We ran GFN1-xTB (tight binding) on In4GaN5 (Imm2) (remark: without LO-TO splitting) and found that its highest-frequency Γ mode without LO–TO splitting is 466 1/cm.
We ran SG4 on BaPbF4 (P4/mmm) (remark: without LO-TO splitting) and found that its highest-frequency Γ mode without LO–TO splitting is 321 1/cm.
We ran LDA on rock-salt MgSe (Fm$\bar{3}$m, cubic) (remark: without LO-TO splitting) and found that its highest-frequency Γ mode without LO–TO splitting is 196 1/cm.
When InLa$_{2}$CaS (P4/mmm, tetragonal) is calculated with WC (remark: without LO-TO splitting), the highest-frequency Γ mode without LO–TO splitting is 412 1/cm.
When Ni2In-type CaH$_{2}$ (P63/mmc starting geometry) is calculated with PBEsol (remark: without LO-TO splitting), the highest-frequency Γ mode without LO–TO splitting is 1152 1/cm.
When Bi$_{2}$PtSr (Cmmm, orthorhombic) is calculated with PET-OMAD-S (machine-learned potential) (remark: without LO-TO splitting), the highest-frequency Γ mode without LO–TO splitting is 154 1/cm.
When MgHfAg2 (Fm-3m) is calculated with LDA (remark: without LO-TO splitting), the highest-frequency Γ mode without LO–TO splitting is 246 1/cm.
We ran PET-OMAD-S+D3(BJ) (machine-learned potential) on ZrSSe (P21/m) (-0.75% biaxial strain in the (100) plane) (remark: without LO-TO splitting) and found that its highest-frequency Γ mode without LO–TO splitting is 329 1/cm.
When ordered CuGaSe$_{1.5}$Te$_{0.5}$ (C2, monoclinic) (+2.4% shear, axes [100] and [010]) is calculated with PBEsol (remark: without LO-TO splitting), the highest-frequency Γ mode without LO–TO splitting is 239 1/cm.
We ran PET-OMAD-S (machine-learned potential) on Co$_{2}$N (Pnnm, orthorhombic) (+2.4% (001) biaxial strain, out-of-plane dimension fixed) (remark: without LO-TO splitting) and found that its highest-frequency Γ mode without LO–TO splitting is 583 1/cm.
We ran SevenNet-l3i5 (machine-learned potential) on Ru$_{3}$WTa$_{4}$ (I4/mmm, tetragonal) (remark: without LO-TO splitting) and found that its highest-frequency Γ mode without LO–TO splitting is 153 1/cm.
When Pb$_{3}$Zn$_{2}$S$_{3}$Se$_{2}$ (R$\bar{3}$m, rhombohedral) is calculated with PET-MAD-S 1.6 (machine-learned potential) (remark: without LO-TO splitting), the highest-frequency Γ mode without LO–TO splitting is 256 1/cm.
We ran optB88-vdW on SnS$_{2}$ (R$\bar{3}$m, rhombohedral) (remark: without LO-TO splitting) and found that its highest-frequency Γ mode without LO–TO splitting is 332 1/cm. In the lab, SnS2 (P-3m1) shows a highest zone-centre phonon of 339 cm⁻¹ (single crystal, room-temperature far-infrared reflectivity).
We ran r2SCAN on PdV (Pmma, orthorhombic) (ε_[100] = +0.75%, uniaxial) (remark: without LO-TO splitting) and found that its highest-frequency Γ mode without LO–TO splitting is 231 1/cm.
When Mn$_{2}$MoO$_{6}$ (P$\bar{3}$1m, trigonal) is calculated with SevenNet-0 (machine-learned potential) (remark: without LO-TO splitting), the highest-frequency Γ mode without LO–TO splitting is 598 1/cm.
When LiSe$_{8}$ (P$\bar{1}$, triclinic) is calculated with r2SCAN+D3(BJ) (remark: without LO-TO splitting), the highest-frequency Γ mode without LO–TO splitting is 368 1/cm.